Computed values

Q: What does HSE06 hybrid DFT give for vacancy-ordered double perovskite Rb2SeBr6 [Fm-3m]?
A: The calculated min. direct gap is 2.913 eV.

Task: estimate the DFT (PBEsol) result for the Au-Ag compound Au₅Ag [P6̄2m] (+0.75% [0001]/[112̄0] shear strain) (remark: without LO-TO splitting).
Answer: ω_max(Γ) 155 cm⁻¹

Q: What does DFT (PBEsol) give for Sc3AgAl2 [P4/mmm]?
A: The atomic volume is 19.1 Å³/atom.

Q: What does r2SCAN meta-GGA give for the potassium lithium mercury selenide KLiHgSe₂ [I4̄m2]?
A: The E_form is -1.01 eV atom⁻¹.

Task: estimate the DFT-LDA result for GaBAsSb [I212121].
Answer: CBM effective mass 0.27 m_e

Task: estimate the DFT (PBEsol) result for In2S3 [R-3c] (at 4 GPa) (remark: without LO-TO splitting).
Answer: ω_max(Γ) 362 cm⁻¹
As measured, In2S3 (beta, I41/amd) at ambient pressure has a highest zone-centre phonon of 368 cm⁻¹ (300 K, Raman).

Task: estimate the HSEsol+SOC result for the Zn-La-Pt compound ZnLaPt [P4/nmm].
Answer: density of states within about 0.2 eV of the Fermi energy 0.484 states/eV per atom

Task: estimate the DFT (PBEsol) result for Ca6Se5 [C2/m].
Answer: B0 44 GPa

Q: What does DFT (PBEsol) give for the cesium cobalt sulfide CsCoS₂ [Immm] (under uniaxial strain of -3.6% in the [001] direction)?
A: The density of states within about 0.2 eV of the Fermi energy is 0.706 states/eV per atom, the spin polarization around the Fermi energy is -36.45 %, the highest spin moment of any atom is 0.471 μ_B, the total energy per atom referenced to zero strain is 2.636 meV atom⁻¹ and the uniaxial stress (tension positive) is -0.857 GPa.

Task: estimate the HSE06 hybrid DFT result for the Mo-Rh-Ni compound Mo₂RhNi [P4/mmm].
Answer: density of states within about 0.2 eV of the Fermi energy 0.575 states/eV per atom and avg. Fermi velocity vF 4.478 10⁵ m/s

Task: estimate the DFT (PBEsol) result for In6P3Sb2As [C2/m].
Answer: mean interatomic distance between antimony and its 6 nearest neighbouring atoms 2.997 Å and mean interatomic distance between arsenic and its 6 nearest neighbouring atoms 2.893 Å

Task: estimate the DFT (PBEsol) result for Ba2ScSbO6 [Fm-3m] (+2.25% biaxial strain in the (001) plane).
Answer: calculated band-gap energy 3.23 eV
Experiment gives unstrained Ba2ScSbO6 (Fm-3m) a band gap of 4.2 eV (powder, diffuse reflectance).

Task: estimate the DFT (PBEsol) result for ordered KRbS₀.₅Se₀.₅ [P4mm].
Answer: optical extinction coefficient at a wavelength of 193 nm 0.996 and orientationally averaged refractive index in the long-wavelength limit 1.922

Q: What does DFT-LDA give for the nickel copper silicide Ni₂CuSi [I4/mmm]?
A: The density of states within about 0.2 eV of the Fermi energy is 0.520 states/eV per atom and the avg. Fermi velocity vF is 5.131 10⁵ m/s.

Q: What does DFT-LDA give for Ba₃OS₂ [P3̄m1]?
A: The static k value is 31.3.

Q: What does DFT (PBEsol) give for SrMg₂Sb₂O₈ [R3̄]?
A: The B0 is 62 GPa.